- AgCuCa10 (I4/mmm), (110)-plane biaxial strain: -1.2%: DFT-PBEsol volume per atom 33.5 A^3/atom
- Sc2GaInN4 (R3m): DFT-PBEsol volume per atom 13.8 A^3/atom
- Cd2SeS (P3m1): DFT-r2SCAN volume per atom 27.1 A^3/atom
- CdFrCl3 (Pm-3m): DFT-HSE06 volume per atom 29.9 A^3/atom
- AlBN2 (Pmn2_1): DFT (LDA) volume per atom 7.8 A^3/atom
- ZnHf2N (P6_3/mmc): DFT-HSE06 volume per atom 15.7 A^3/atom
- Cs3FI2 (P-3m1): BLYP volume per atom 51.3 A^3/atom
- RuAg2Br6 (Fm-3m): SevenNet-l3i5 (machine-learned potential) (remark: not the ground state) volume per atom 27.3 A^3/atom
- AuLa (Cmcm): vdW-DF volume per atom 28.7 A^3/atom
- PtPd2Te3Se3 (R3): MACE-MPA-0 (machine-learned potential) volume per atom 23.3 A^3/atom
- super-Cmcm InSb, ε_[001] = -1.2%, uniaxial: DFT-HSE06 volume per atom 27.8 A^3/atom; vs experimental value: unstrained InSb (F-43m): volume = 33.98 Å³/atom (diffraction)
- Mg2SnO4 (P-3m1): SevenNet-l3i5 (machine-learned potential) volume per atom 12.5 A^3/atom
- GeSiC (Imm2), ε_[100] = +3%, uniaxial: HSE12 volume per atom 14.4 A^3/atom
- PtPdF6 (R-3): OFR2 volume per atom 12.9 A^3/atom; vs experimental value: volume = 13.11 Å³/atom (diffraction)
- Ga7As3Sb4 (R3m): DFT-PBEsol volume per atom 26.0 A^3/atom
- Pd2ZrO6 (P-31m): r²SCAN+rVV10 volume per atom 11.2 A^3/atom
- In2Ga4NP4As (P1), +1% biaxial strain in the (100) plane: PET-OMAD-S+D3(BJ) (machine-learned potential) volume per atom 20.0 A^3/atom
- Mg2STe (P3m1): DFT-HSE06 volume per atom 27.8 A^3/atom
- HfAg (P4/nmm): DFT-PBEsol volume per atom 18.8 A^3/atom
- MgHfPd2 (Fm-3m): HSE12+SOC volume per atom 17.0 A^3/atom
- Al2GaN3 (P-3m1), at a pressure of 4 GPa: DFT-PBEsol volume per atom 8.5 A^3/atom
- Ca3SrS4 (P4/mmm), ε_[110] = +0.75%, uniaxial: BEEF-vdW volume per atom 25.1 A^3/atom
- SrBa5O2Se4 (C2/m): DFT-HSE06 volume per atom 30.8 A^3/atom
- SiGeC2 (P-4m2): PET-OMAD-S+D3(BJ) (machine-learned potential) volume per atom 10.9 A^3/atom
- B4NP3 (P3m1): r²SCAN+rVV10 volume per atom 10.3 A^3/atom
- V4Ge3Sn (R3m): PET-OMat-S (machine-learned potential) volume per atom 18.6 A^3/atom
- InScN2 (R3m): DFT-PBEsol volume per atom 14.7 A^3/atom
- ScGe2SbSeS4 (Cm): r²SCAN+rVV10 volume per atom 23.2 A^3/atom
- NbRh2Al3 (P4/mmm), -1% biaxial strain in the (001) plane: OFR2 volume per atom 14.1 A^3/atom
- AlGaCu4TiSc (P4/mmm): LAK volume per atom 14.5 A^3/atom
- HfAg4Te3S (Cm): SevenNet-0+D3(BJ) (machine-learned potential) volume per atom 26.3 A^3/atom
- BaTeS2 (P4mm): HSE12s volume per atom 28.3 A^3/atom